Simulation summary

Compound & Space group & Theory & Remark & Result & experiment \\
\hline
Ca6SeS4 & C2/m & r²SCAN+D4 & doubtful & hole mass (harmonic mean over directions) 1.862 m_e & - \\
PoGa₂Se₄ & I4/m, no. 87 & PBEsol & - & electron effective mass 0.21 electron masses & - \\
CaMgBiBr & R-3m & PET-MAD-S 1.6+D3(BJ) (machine-learned potential) & - & formation energy -1.36 eV per atom & - \\
MgTa2O6 & C2/m & HSE06+BSE & - & binding energy of the lowest direct exciton 1.253 eV; energy of the lowest bright exciton 4.858 eV; refractive index at 589 nm with excitons 2.095 & MgTa2O6 (P42/mnm): refractive index = 2.07 (in the basal plane, direct focusing in a polarizing microscope) \\